Simulation summary

monoclinic Sr2CaBr6 in C2/m, #12, uniaxially strained by -0.75% along [001] | HSE06+D3 | volume: 34.5 Å³ per atom
Ti4WCu3 in P4/mmm, -3% biaxial strain in the (100) plane | DFT-PBEsol | volume: 14.2 Å³ per atom
hexagonal W3GaC2 in P63/mmc, #194, ε_biax = -2.4% in the (0001) plane | PET-MAD-S 1.6 (machine-learned potential) | volume: 12.1 Å³ per atom
rock-salt GeSe, 2 GPa | rev-vdW-DF2 | volume: 21.7 Å³ per atom; vs experimental value: GeSe (Pnma) at ambient pressure: volume = 22.57 Å³/atom (diffraction)
tetragonal PtPd3Ni4 in I4/mmm, #139 | EAM (force field) | volume: 12.9 Å³ per atom
orthorhombic SrAuO2 in Cmmm, #65 | DFT-PBEsol | volume: 15.3 Å³ per atom
monoclinic Y4AsN2Se in P2/m, #10 | DFT-PBEsol | volume: 18.4 Å³ per atom
K2NiF4-type Ca2GeO4, ε_biax = +1.5% in the (100) plane | SCAN | volume: 12.0 Å³ per atom; vs experimental value: unstrained Ca2GeO4 (Pnma): volume = 14.46 Å³/atom (295 K, diffraction)
Si2GeO6 in C222 | DFT-PBEsol | volume: 14.7 Å³ per atom
tetragonal Y2RePt3Si4 in P-4m2, #115, ε_biax = +3% in the (001) plane | hybrid DFT (HSE06) | volume: 17.5 Å³ per atom
rhombohedral MgCu3S2Se2 in R3m, #160 | DFT (r2SCAN) | volume: 19.9 Å³ per atom
hexagonal ordered Nb0.5Ta0.5Ir3 in P-6m2, #187 | PET-OMAD-S (machine-learned potential) | volume: 14.6 Å³ per atom
tetragonal MgAg2SnSe4 in I-4, #82 | DFT (r2SCAN) | volume: 27.4 Å³ per atom
Sn3Si in Imm2 | DFT (LDA) | volume: 30.2 Å³ per atom
monoclinic La4SbP2Te in P2/m, #10 | PET-OMAD-S (machine-learned potential) | volume: 30.0 Å³ per atom
tetragonal CdCu4S5 in I-4, #82 | MACE-MPA-0 (machine-learned potential) | volume: 19.3 Å³ per atom